First-principles data

In the lab, Ni (Fm-3m) shows a C12 of 147.3 GPa (fcc), a C44 of 124 GPa (single crystal, resonant frequency in saturating field), an ordered moment of 0.6 μB (for Ni, reduced to saturation at 0 K), a Poisson's ratio of 0.31 (polycrystal, 295 K), a longitudinal speed of sound of 5814 m/s (293 K, unmagnetized, hard) and a transverse speed of sound of 3.08 km/s (fcc). GGA-PBEsol gives Ni an elastic constant C12 of 183.0 GPa, an elastic constant C44 of 152.7 GPa, a largest spin moment on one atom of 0.701 μB, a Poisson's ratio (Hill average) of 0.292, a longitudinal speed of sound in a polycrystal of 6.314 km/s and a transverse speed of sound in a polycrystal of 3.421 km/s. GGA-PBE gives SiGeO4 (P21) a lattice constant a of 5.046 Å, a lattice constant b of 8.530 Å, a lattice constant c of 5.154 Å, a density of 2.827 g/cm³ and a β of the conventional cell of 119.3 °. In the lab, CeRu4P12 (Im-3) shows a band gap of 0.08 eV (filled skutterudite, NMR). GGA-PBE gives CeRu4P12 (Im-3) a calculated smallest direct gap of 0.204 eV. Experimentally, InAs (F-43m) has a Poisson's ratio of 0.28 (polycrystal), a Knoop hardness of 3.8 GPa, a longitudinal speed of sound of 4.28 km/s, a transverse speed of sound of 2.35 km/s and a Debye temperature of 249 K (bulk value). PBE+D3 predicts that 2H-InAs (remark: doubtful) has an elastic constant C44 of 19.87 GPa, a Poisson's ratio (Hill average) of 0.308, a Vickers hardness (empirical estimate) of 3.535 GPa, a longitudinal speed of sound in a polycrystal of 3.918 km/s, a transverse speed of sound in a polycrystal of 2.065 km/s and an elastic Debye temperature of 224.5 K. GGA-PBE gives α-quartz GeO2 (P3121) (-0.75% uniaxial strain along [11-20]) an energy relative to the unstrained cell of 0.147 meV/atom and a uniaxial stress, positive in tension of -0.375 GPa. rev-vdW-DF2 gives Sn2Ge2SSe2Te (Pm) (at 1.5 GPa) a lattice constant a of 4.480 Å, a lattice constant b of 4.026 Å, a lattice constant c of 22.29 Å, a density of 5.785 g/cm³, a mean distance to the nearest neighbour of 2.652 Å and a shortest distance from Se to its first shell of neighbours of 2.560 Å. WC gives Si4GeSn3 (P2) (remark: doubtful: it includes the strain energy of another functional's geometry) a formation energy of 0.1 eV per atom. PBE+D3(BJ) predicts that Mo3ReS8 (P-6m2) ((0001) in-plane biaxial strain of -3%) has a volume of 16 Å³ per atom. r²SCAN gives InGaNSb (Pmm2) a density of states within about 0.2 eV of the Fermi level of 0.273 states/eV per atom and a mean Fermi velocity of 7.800 10⁵ m/s. GGA-PBEsol predicts that tetragonal La4Ni3O10 ((001) in-plane biaxial strain of -0.8%) has a strain normal to the (001) plane of 0.725 %. SevenNet-0 (machine-learned potential) predicts that MgAl (P2/m) (-0.5% uniaxial strain along [001]) has an energy relative to the unstrained cell of 0.038 meV/atom and a uniaxial stress, positive in tension of -0.123 GPa. GGA-PBE predicts that Al2AsP (P21/m) has a mean distance from the Al site to its 4 nearest neighbours of 2.492 Å. PBEsol+D3(BJ) gives SrMg2As2 (P-3m1) a calculated band gap of 1.3 eV. MACE-MPA-0 (machine-learned potential) gives TiMo3N4 (P-6m2) (uniaxial strain ε = -0.8% along [11-20]) an energy relative to the unstrained cell of 0.944 meV/atom and a uniaxial stress, positive in tension of -3.819 GPa. When ZnS (phase not stated) is measured, the hole mass is 0.59 m_e. PBE+D4 gives 4H-ZnS a hole mass (harmonic mean over directions) of 0.409 m_e. PET-MAD-S 1.6 (machine-learned potential) gives TaNb2N3 (Amm2) (+0.75% uniaxial strain along [100]) a volume of 11 Å³ per atom. GGA-PBE predicts that TiNb2N3 (C2/m) (-3.6% biaxial strain in the (001) plane, other dimensions held) has a mean distance to the nearest neighbour of 2.091 Å, a shortest distance from Ti to its first shell of neighbours of 2.052 Å and a longest distance from Ti to its first shell of neighbours of 2.081 Å. optB86b-vdW predicts that TaC (P63/mmc) (pressurized to 10 GPa) has a density of states at the Fermi level of 0.315 states/eV per atom and a mean Fermi velocity of 6.325 10⁵ m/s. GGA-PBEsol predicts that ScInN2 (C2/m) (+1.6% biaxial strain in the (001) plane, other dimensions held) has a mean distance to the nearest neighbour of 2.289 Å, a shortest distance from Sc to its first shell of neighbours of 2.247 Å and a longest distance from Sc to its first shell of neighbours of 2.320 Å. GGA-PBEsol predicts that SnPbSe2 (P4/nmm) has a volume of 27 Å³ per atom. GGA-PBEsol predicts that NaTaSe3 (R3c) has a formation energy of -0.7 eV per atom. r²SCAN gives HfTiZr2O8 (I-42m) (uniaxial strain ε = +1.5% along [001]) a hole mass (harmonic mean over directions) of 1.673 m_e, an energy relative to the unstrained cell of 2.015 meV/atom and a uniaxial stress, positive in tension of 4.184 GPa. r²SCAN gives WRuN2 (P3m1) (at 10 GPa) a volume of 10 Å³ per atom. PET-MAD-S 1.6 (machine-learned potential) predicts that HfZrN2 (P3m1) has a volume of 12 Å³ per atom. GGA-PBEsol predicts that TaNb3N4 (R-3m) (pressurized to 2.5 GPa) has a volume of 10 Å³ per atom. r²SCAN predicts that WTaSi4 (Pmma) has a density of states within about 0.4 eV of the Fermi level of 0.470 states/eV per atom. GGA-PBEsol predicts that LiVOS (P3m1) has a formation energy of -1.6 eV per atom. PET-OMat-S (machine-learned potential) predicts that Sn2GeTe3 (P-3m1) (uniaxial strain ε = +0.8% along [1-100]) has a volume of 31 Å³ per atom. GGA-PBE predicts that SmVB4 (Pbam) has a volume of 10 Å³ per atom. SevenNet-0+D3(BJ) (machine-learned potential) predicts that SrCaZr2O6 (P4/mmm) has a formation energy of -3.2 eV per atom. rSCAN predicts that a sheet of Cd2AsI (on the lattice of Cd2AsBr) has an electron affinity of 3.7 eV. GGA-PBEsol gives HfGeO4 (I-4m2) a lowest optical phonon at the zone centre (negative if imaginary) of 141.6 cm⁻¹, a mean electronic relative permittivity of 4.219, a long-wavelength refractive index (mean over directions) of 2.054 and a birefringence (extraordinary less ordinary index) of 0.012.